Calculated properties

CuAl2-type chromium diantimonide, spins antiparallel between neighbouring (110) planes; DFT (PBE); V/N 20 Å3/atom; vs observed: CrSb2 (Pnnm): volume 22.59 Å³/atom (diffraction)
magnesium metasilicate (Ibam); revPBE; electron effective mass 0.50 m₀
GaAl$_{2}$N$_{2}$As (Imm2); PET-OMat-S (machine-learned potential); bulk modulus 123 GPa
HfZrN (Cmmm); DFT (PBE); D(E$_{F}$) 0.464 states/eV per atom
RbNb2O5 (Cmmm), -0.75% biaxial strain in the (001) plane; DFT (PBEsol); V/N 12 Å3/atom
zinc-blende ZnS (F-43m); PET-OMat-S (machine-learned potential); V/N 20 Å3/atom; vs observed: volume 20.51 Å³/atom (diffraction)
titanium orthosilicate (P2); DFT (PBEsol) (remark: doubtful); electron effective mass 5.63 m₀
Pb$_{3}$Zr$_{2}$TiO$_{9}$ (Amm2), (001) biaxial strain, ε = -1.5%; SevenNet-l3i5+D3(BJ) (machine-learned potential); V/N 14 Å3/atom
Cu$_{2}$OS (R$\bar{3}$m); DFT (PBEsol) (remark: doubtful: it includes the strain energy of another functional's geometry); E$_{f}$ -0.3 eV atom⁻¹
rhombohedral perovskite lanthanum gallate, (0001) biaxial strain, ε = +0.75%; PET-OMAD-S (machine-learned potential) (remark: without LO-TO splitting); ω$_{max}$(Γ) 646 cm^-1
hexagonal indium(III) nitride, (11$\bar{2}$0) plane strained biaxially by -3.6%, remaining dimensions unchanged; DFT (PBEsol); mean nearest-neighbour (NN) spacing 2.106 angstrom; shortest bond length from In to its first coordination sphere 2.106 angstrom; longest In bond length in the first coordination shell 2.115 angstrom
Zr$_{2}$TiMoS$_{8}$ (P2/m); DFT (LDA) (remark: doubtful: it includes the strain energy of another functional's geometry); E$_{f}$ -1.4 eV atom⁻¹
NiAgCu$_{2}$ (I$\bar{4}$m2), uniaxially strained by -1.2% along [110]; DFT (LDA); computed E$_{gap}$ 0.0 eV
MoSSe, freestanding sheet, biaxial strain ε$_{∥}$ = +6%; LAK (remark: doubtful); EA 4.8 eV
hafnium titanate (Pmc2$_{1}$), (100) biaxial strain, ε = -0.75%; DFT (PBEsol); static relative permittivity 17; vs observed: unstrained HfTiO4 (Pbcn): static permittivity 33.3 (ceramic, quenched (high) form)
Ba$_{2}$LaNbO$_{6}$ (Fm$\bar{3}$m); DFT (PBE); bulk modulus 123 GPa
Mo$_{6}$NiS$_{8}$ (R$\bar{3}$); SevenNet-l3i5 (machine-learned potential) (remark: without LO-TO splitting); ω$_{max}$(Γ) 467 cm^-1
Sc$_{6}$GaN$_{7}$ (C2/m); SevenNet-0 (machine-learned potential); lowest zone-center optical phonon frequency (negative if imaginary) 110.5 cm^-1
Ge$_{2}$SSe (Pmn2$_{1}$), (010) biaxial strain, ε = +1.2%; rev-vdW-DF2 (remark: doubtful); electron effective mass 0.28 m₀
Ti3Co3GeSi2 (P-62m); DFT (r2SCAN); DOS near E$_{F}$ (about ±0.2 eV) 0.685 states/eV per atom
CoNiSi2 (Pmm2), -0.5% uniaxial strain along [001]; DFT (PBEsol); net magnetic moment μ 0.1 μ_B/atom
VMoN$_{2}$ (P3m1); SevenNet-l3i5 (machine-learned potential); lowest zone-center optical phonon frequency (negative if imaginary) 91.55 cm^-1
HfNi$_{4}$Sn (F$\bar{4}$3m), (001) biaxial strain, ε = +1%; PET-OMAD-S (machine-learned potential); E$_{strain}$ 1.668 meV/atom; mean in-plane normal stress in the tension-positive convention 2.012 GPa
HfVO$_{4}$ (P2$_{1}$/c); MACE-MPA-0 (machine-learned potential); lowest zone-center optical phonon frequency (negative if imaginary) -44.29 cm^-1
LiRuGa$_{2}$ (Fm$\bar{3}$m); PET-MAD-S 1.6 (machine-learned potential); V/N 14 Å3/atom; vs observed: volume 14.03 Å³/atom (diffraction)
RbPt$_{2}$S$_{3}$ (R$\bar{3}$m); DFT (r2SCAN); mass per unit volume 6.468 g/cm^3; mean nearest-neighbour (NN) spacing 2.531 angstrom; unit-cell parameter a 7.099 angstrom; c 20.18 angstrom; mean distance between the rubidium site and the 6 closest atoms 3.466 angstrom
cobalt bromide, freestanding sheet, biaxial strain ε$_{∥}$ = +3%; hybrid DFT (HSE06); EA 3.9 eV
Pb$_{2}$ZrSnO$_{6}$ (R3m); GLLB-SC; computed E$_{gap}$ 5.2 eV
Zr$_{3}$SiO$_{8}$ (Immm); DFT (r2SCAN); directional harmonic mean hole mass ⟨1/m$_{h}$*⟩⁻¹ 1.722 m₀
HfZrO4 (Pc), at 10 GPa; DFT (PBE); computed E$_{gap}$ 4.4 eV
MgZn$_{4}$S$_{3}$Se$_{2}$ (R3m), uniaxially strained by +2.4% along [1$\bar{1}$00]; AM05; V/N 22 Å3/atom
Y$_{2}$Co$_{2}$O$_{3}$S$_{3}$ (P$\bar{4}$m2); DFT (PBEsol); net magnetic moment μ 0.1 μ_B/atom